DFT results

When CrPd5Te in #123 (at 16 GPa) is calculated with PBEsol, the density of electronic states g(E) within roughly 0.4 eV on either side of the Fermi level is 0.717 states/eV per atom and the highest spin moment of any atom is 3.103 μB.
We ran PBEsol on 33R-SiC and found that its CBM effective mass is 0.48 m_e. In the lab, SiC (α, P63mc) shows an electron mass of 0.6 m_e (averaged effective mass).
When V2Pt2S6TeSe in #1 (spins ferromagnetic) is calculated with r2SCAN+D3(BJ), the lattice parameter a is 6.599 Å, the cell parameter along the b axis is 6.804 Å, the cell length c is 6.807 Å, the density is 6.266 g/cm3 and the nearest-neighbor distance averaged over all atoms is 2.363 Å.
When Kr in #225 (at 3 GPa) is calculated with r2SCAN+D3(BJ) (remark: doubtful), the harmonic mean of the directional hole effective masses is 1.225 m_e.
When HfMoCN in #160 is calculated with WC (remark: doubtful: it includes the strain energy of another functional's geometry), the formation energy from the elements is -1.0 eV per atom.
We ran r2SCAN on In2Ga3P4As in #8 (+1% uniaxial strain along [100]) and found that its average volume per atom is 23 Å3/atom.
When Hf4MnFe3 in #123 (at 8 GPa) is calculated with PBEsol+DMFT, the maximum dynamically screened moment of a d shell in the paramagnetic state is 0.485 μB, the maximum equal-time d-shell moment is 1.875 μB and the quasiparticle mass enhancement is 1.418.
When C10H6P4O4 in #69 is calculated with LDA (remark: doubtful: the gap is so narrow that the bands may be inverted), the CBM effective mass is 0.17 m_e.
We ran HISS on MnPtCu2 in P4/mmm (at 2.5 GPa) and found that its density of electronic states g(E) within roughly 0.2 eV on either side of the Fermi level is 0.150 states/eV per atom, its spin polarization P close to the Fermi level is -2.97 % and its highest spin moment of any atom is 4.410 μB.
When Ruddlesden-Popper Ba2SnO4 (+2% uniaxial strain along [110]) is calculated with LDA, the average volume per atom is 16 Å3/atom. Experiment gives unstrained Ba2SnO4 (I4/mmm) a volume of 16.17 Å³/atom (diffraction).
We ran PBEsol on Hf4TiBN4 in I4/m and found that its average volume per atom is 11 Å3/atom.
We ran PBEsol on HgZn2Te3 in Cm (Cm order) and found that its formation energy from the elements is -0.3 eV per atom.